The (100) face of CGe4Si4Sn (Imm2) (5.7 Å film) was studied in DFT-LDA, where its computed band-gap energy equals 0.00 eV. The (100) face of W-Mo compound W2Mo3 (C2/m) (10.5 Å film) was studied in r²SCAN, where its computed band-gap energy equals 0.00 eV. A B substitutional on C in CCsNS (Pnma) (12.5% B) was studied in DFT-LDA, where its cell spin magnetic moment equals 1 Bohr magnetons and its maximum atom-resolved spin moment equals 0.549 Bohr magnetons. Within PET-OMat-S (machine-learned potential), Co2PtPd (Pmmm) (remark: without LO-TO splitting) is found to have a highest optical phonon frequency at Γ of 213 cm^-1. Within r²SCAN, GeO8Zr3 (I-42m) is found to have a computed largest energy gap near the Fermi level of 4.579 eV and a computed highest occupied to lowest unoccupied eigenvalue gap of 4.579 eV. The (100) surface of ScAlO3 (C2/m) (18.5 Å film) was studied in SevenNet-l3i5 (machine-learned potential), where its E_surf equals 0.56 J m-2. As measured, MgZnO2 (alloy, P63mc) has a band gap of 4.5 eV (film). The (11-20) face of MgZnO2 (magnesium zinc oxide) (R-3m) (6.1 Å film) was studied in GGA-PBE, where its computed direct gap Eg,dir equals 0.823 eV. Within AM05, a neutral In-on-Al antisite defect in InGa2AlO6 (indium gallium aluminum oxide) (R3) (40-atom cell) is found to have a computed largest energy gap near the Fermi level of 2.624 eV and a computed highest occupied to lowest unoccupied eigenvalue gap of 2.624 eV.